Calculated properties

CuIn3As2S2 in P-4m2 by GGA-PBEsol => bulk modulus B 64 GPa
Cu5AgSi in P4/mmm, on the lattice of Pd5AgSi by r²SCAN => ρ(300 K) 16 micro-ohm cm
BeMg3Te3S in Cm by r²SCAN => mean distance d_avg of the 4 nearest atoms from the Mg site 2.712 Å
WAl in Cmcm by PET-MAD-S 1.6 (machine-learned potential) => lowest q = 0 optical phonon frequency ν_opt (minus sign if imaginary) -70.14 1/cm
α-SnS in Pnma, +3% biaxial strain in the (001) plane, other dimensions held by HSE06 => calculated Eg (direct) 1.995 eV, strain energy 8.159 meV per atom, ⟨σ∥⟩ (tension positive) 1.541 GPa [experiment: unstrained SnS (alpha-SnS, orthorhombic Pnma): smallest direct gap 1.39 eV (single crystal, 27 K, spectroscopic ellipsometry)]
SrPdSb in P-6m2, +3% uniaxial strain along [1-100] by LAK => mean atomic volume 29 Å3/atom
Co3GeAl2 in P4/mmm by HSE06 => lowest q = 0 optical phonon frequency ν_opt (minus sign if imaginary) 109.8 1/cm
SrCa3Pb6Ga2 in R3m, on the lattice of SrCa3Mg6Ga2 by PET-OMat-S (machine-learned potential) (remark: without LO-TO splitting) => highest-frequency Γ mode without LO–TO splitting 168 1/cm
NaPbIrH6 in P3m1 by HSE06+BSE => ground-state direct-exciton binding energy 0.411 eV, excitation energy of the lowest-lying bright excitonic state 2.856 eV, n(589 nm) with excitonic effects 2.737
Ba2AgP in R-3m by HSE06 => calculated Eg (direct) 1.418 eV, orientationally averaged effective hole mass (harmonic average) 0.894 m0, Voigt–Reuss–Hill shear modulus 11.88 GPa, Young's modulus (Voigt–Reuss–Hill average) 29.89 GPa, elastic constant C11 41.56 GPa, elastic constant C12 12.62 GPa
HfCuAg in I4mm by r²SCAN => ρ0λ within the basal plane 15.46 10⁻¹⁶ Ω m², out-of-plane (c-axis) ρλ product 41.50 10⁻¹⁶ Ω m²
GaAl5P6 in C222 by TASK => calculated electronic band gap 2.5 eV